First-principles data

Calculations on caesium telluride (Fm-3m, #225) with PBEsol+SOC yield a computed bandgap of 1.61 eV. Experiment gives Cs2Te (Pnma) a band gap of 3.3 eV.
With r2SCAN meta-GGA, we obtain for NaIn2ClBr2 (I4/mmm) an average volume per atom of 33.0 Å3/atom.
Calculations on Ta2WNb2 (I4mm, #107) with DFT (PBEsol) yield a compression modulus of 215 GPa.
With r2SCAN meta-GGA, we obtain for NbRu2Cu (Fm-3m, #225) an average volume per atom of 14.2 Å3/atom.
Calculations on MgLu2Zn (Fm-3m) with DFT (PBEsol) yield an average volume per atom of 22.2 Å3/atom.
With DFT (PBEsol), we obtain for Sr2CaFe3Si6 (C2/m) an average volume per atom of 17.8 Å3/atom.
Calculations on TaW2B6 (R-3m) (-0.5% uniaxial strain along [11-20]) with WC yield a density of states within about 0.2 eV of the Fermi energy of 0.303 states/eV per atom.
With r2SCAN meta-GGA, we obtain for MgCdZn2O4 (R3m, #160) an enthalpy of formation of -1.78 eV atom⁻¹.
Calculations on AuCd-type MoPt with SevenNet-l3i5 (machine-learned potential) (remark: without LO-TO splitting) yield an ω_max(Γ) of 192 cm^-1.
With SevenNet-l3i5 (machine-learned potential), we obtain for Sc2ZnGeO6 (R3, #146) a compression modulus of 115 GPa.
Calculations on MgTaRh2 (P4/mmm, #123) (using the MgWRh2 cell parameters) with optB86b-vdW yield a density of states within about 0.2 eV of the Fermi energy of 0.744 states/eV per atom and an average vF of 5.315 10⁵ m/s.
Calculations on BaCaAu2Ag2 (C2/m, #12) with r²SCAN+D4 yield a density of states within about 0.4 eV of the Fermi energy of 0.342 states/eV per atom.
Calculations on Hf2SSe3 (C2/m, #12) with DFT-LDA yield a computed bandgap of 0.44 eV. Experiment gives Hf2SSe3 (alloy, P-3m1) a band gap of 1.35 eV (300 K, optical absorption edge).
With r²SCAN+SOC, we obtain for In5GaN2Bi4 (C2) a computed bandgap of 0.00 eV.
With HSE06 hybrid DFT, we obtain for rhombohedral BiAlO3 ([1-100]–[11-20] shear strain: +4.5%) a computed minimum direct band gap of 3.906 eV.
Calculations on MnP-type PtGe (Pnma) (+1.5% biaxial strain in the (100) plane, other dimensions held) with DFT (PBEsol) yield a wavenumber of the lowest-lying optical phonon at the Brillouin zone centre (negative if imaginary) of 39.78 cm^-1.
With HSE06+D3, we obtain for PS (C2/c, #15) a wavenumber of the lowest-lying optical phonon at the Brillouin zone centre (negative if imaginary) of 18.57 cm^-1.
With DFT (PBEsol), we obtain for Pt3Au2 (P-3m1, #164) (ε_biax = +3% in the (11-20) plane) a wavenumber of the lowest-lying optical phonon at the Brillouin zone centre (negative if imaginary) of 15.90 cm^-1.
Calculations on Ti2RhZn (Fm-3m, #225) with r2SCAN meta-GGA yield a density of states within about 0.2 eV of the Fermi energy of 1.013 states/eV per atom and an average vF of 2.544 10⁵ m/s.
Calculations on Sr2PdZn (R3m) with PET-OMat-S (machine-learned potential) yield an enthalpy of formation of -0.47 eV atom⁻¹.
With HSE06 hybrid DFT, we obtain for LaBiO2Cl2 (P4mm) a computed bandgap of 3.56 eV.
Calculations on NiCu2Al (I4/mmm) with MACE-MPA-0 (machine-learned potential) yield an elastic tensor component C44 of 87.25 GPa and a Voigt-Reuss-Hill Poisson ratio ν_VRH of 0.346.
Calculations on Ca2Ga3Al (Cm, #8) with BEEF-vdW yield an average volume per atom of 22.1 Å3/atom.
With PBE0, we obtain for PbInFeF6 (P3m1, #156) a magnetic moment per atom of 0.56 Bohr magnetons per atom.